First-principles data

According to HSE, the (100) surface of WPt2Ni (I4/mmm) (5.7 Å film) (remark: doubtful: it includes the strain energy of another functional's geometry) has a surface energy of 2.9 J/m2.
At the r2SCAN+D3(BJ) level, a neutral selenium vacancy (site 9 of 9) in ordered PtS₀.₂Se₁.₈ (P3m1) (60-atom cell) shows a density of states within about 0.4 eV of the Fermi level of 0.213 states/eV per atom.
According to r²SCAN, B20 FeGe (P2₁3) has a density of states within about 0.4 eV of the Fermi level of 0.631 states/eV per atom, a spin polarisation near the Fermi level of -44.65 % and a largest spin moment on one atom of 2.272 μB. When it is measured, the ordered moment is 1 μB (for Fe).
According to GGA-PBEsol, oxygen incorporated on the bromine sublattice in a sheet of Br1 Rh1 Te1 (1 in 12) has an electron affinity of 4.8 eV.
According to PBEsol+DMFT, the (101̄1) facet of Cu2 Ni3 (R3̄m) (6.4 Å film) has a largest lasting moment of a d shell in the paramagnet of 0.724 μB, a largest instantaneous moment of a d shell of 1.036 μB and a mass enhancement of the quasiparticles of 3.294.
According to DFT-LDA, Sb substituting for P (next to 1 B) in Al2BP2As (P3m1) (1 in 18) has a calculated widest gap near the Fermi level of 0.787 eV and a calculated gap between filled and empty levels of 0.787 eV.
According to HSE03, Bi1 S1 Sb1 Se1 Te1 (Pm) has a calculated band gap of 0.5 eV.
At the GGA-PBEsol level, the (001) facet of Ce2 Ni2 Sn1 (Immm) (7.7 Å film) shows a density of states within about 0.2 eV of the Fermi level of 2.585 states/eV per atom, a spin polarisation near the Fermi level of 68.61 % and a largest spin moment on one atom of 0.806 μB.
According to rev-vdW-DF2, a neutral strontium vacancy (15-fold site) in Al1 Sr3 Zn3 (P1̄) (28-atom cell, from the pure elements) (remark: doubtful: it includes the strain energy of another functional's geometry) has a defect formation energy of 2.1 eV.
According to PBEsol+SOC, Pb substituting for Ta in monoclinic LaTaO4 (P21/c) (25% Pb) has a net spin moment of the cell of 0.993 μB, a largest spin moment on one atom of 0.343 μB and a largest orbital moment on one atom, in size of 0.002 μB.
According to HSEsol, the (110) facet of Os1 Sb1 Ta1 (F4̄3m) (13.1 Å film) has an electron affinity of 4.2 eV.
At the MACE-MPA-0 (machine-learned potential) level, Ac4 Ag3 Cu1 O4 S3 Se1 (Cm) shows a bulk modulus of 66 GPa.
According to BLYP, the (100) facet of Ir2 Si2 Sr1 (P4/nmm) (8.3 Å film) has a work function of 3.0 eV.
At the HSE level, Mg2CdZnO4 (P3m1) shows a lattice constant a of 3.335 Å, a lattice constant c of 10.73 Å, a density of 4.666 g/cm³, a mean distance to the nearest neighbour of 1.993 Å and a shortest distance between two atoms of 1.963 Å.
According to r²SCAN, the (010) facet of Cd1 Pb2 S1 Se2 (Imm2) (8.9 Å film) has an ionization energy of 4.6 eV.
According to r²SCAN, Mg2 P4 Pb1 Si1 (I4̄) has a mean electron mass of 0.36 m_e.